First-principles data

monoclinic InAlO3 [Cc]
functional: DFT-PBEsol
lattice constant a: 9.815 Å
b: 6.080 Å
lattice parameter c: 5.412 Å
mass per unit volume: 4.189 g/cc
⟨d_NN⟩: 1.834 Å
conventional unit cell angle β: 111.3 deg

trigonal GaAlNP [P3m1]
functional: DFT-r2SCAN
lattice constant a: 3.490 Å
lattice parameter c: 11.59 Å
mass per unit volume: 3.849 g/cc
⟨d_NN⟩: 2.046 Å
shortest interatomic distance: 1.891 Å

monoclinic Te5Se [P2], Bi replacing Te (site 3 of 3), 1 in 20
functional: DFT-PBE
lattice constant a: 5.785 Å
b: 4.537 Å
lattice parameter c: 7.670 Å
average distance from the dopant site to its 2 nearest neighbors: 3.006 Å
relative variation of the volume per atom: 0.063 %

triclinic SnSi2CGe2 [P1], Bi replacing Sn (next to 2 C and 2 Ge), 1 in 6
functional: DFT-r2SCAN
lattice constant a: 3.697 Å
b: 7.721 Å
lattice parameter c: 8.550 Å
average distance from the dopant site to its 4 nearest neighbors: 2.698 Å
relative variation of the volume per atom: 0.744 %

NaCl-type SnSe
functional: DFT-PBEsol
lattice constant a: 5.951 Å
mass per unit volume: 6.229 g/cc
⟨d_NN⟩: 2.976 Å
shortest interatomic distance: 2.976 Å
experimental value: a = 6.02 Å (halite, 298 K); SnSe (Pnma): density 6.179 g/cm³ (273 K)

CsCl-type CsI [Pm-3m]
functional: DFT-PBEsol
lattice constant a: 4.513 Å
mass per unit volume: 4.693 g/cc
⟨d_NN⟩: 3.909 Å
shortest interatomic distance: 3.909 Å
experimental value: a = 4.56 Å (CsCl type (B2), 298 K), density 4.51 g/cm³ (cubic, 298 K)

PdSn [Pnma]
functional: DFT-r2SCAN
lattice constant a: 6.155 Å
b: 3.918 Å
lattice parameter c: 6.476 Å
mass per unit volume: 9.576 g/cc
⟨d_NN⟩: 2.668 Å
shortest interatomic distance: 2.668 Å
experimental value: a = 6.13 Å (oP8, on the paper's own axes)

β-PbO2 [P42/mnm]
functional: DFT-PBE
lattice constant a: 5.072 Å
lattice parameter c: 3.437 Å
experimental value: a = 4.958, c = 3.388 Å (diffraction)

monoclinic MgZn5O6 [Cm], N replacing O (site 5 of 6), 8.33% N
functional: DFT-PBE
lattice constant a: 17.08 Å
b: 3.285 Å
lattice parameter c: 5.283 Å
average distance from the dopant site to its 4 nearest neighbors: 1.964 Å
relative variation of the volume per atom: -0.094 %

IrPdGe [P4/nmm], Si substituting for Ge, 1 in 8
functional: DFT-r2SCAN
lattice constant a: 3.893 Å
lattice parameter c: 6.219 Å
average distance from the dopant site to its 5 nearest neighbors: 2.386 Å
relative variation of the volume per atom: -0.493 %

rhombohedral Ga5AlN6 [R3], Zn replacing Ga (site 3 of 3), 1 in 10
functional: DFT-PBE
lattice constant a: 5.554 Å
lattice parameter c: 15.67 Å
average distance from the dopant site to its 4 nearest neighbors: 2.037 Å
relative variation of the volume per atom: 0.497 %

LuSc2N3 [P-3m1], C substituting for N (next to 6 Sc), 8.33% C
functional: DFT-PBEsol
lattice constant a: 3.229 Å
lattice parameter c: 7.902 Å
average distance from the dopant site to its 6 nearest neighbors: 2.279 Å
relative variation of the volume per atom: 0.962 %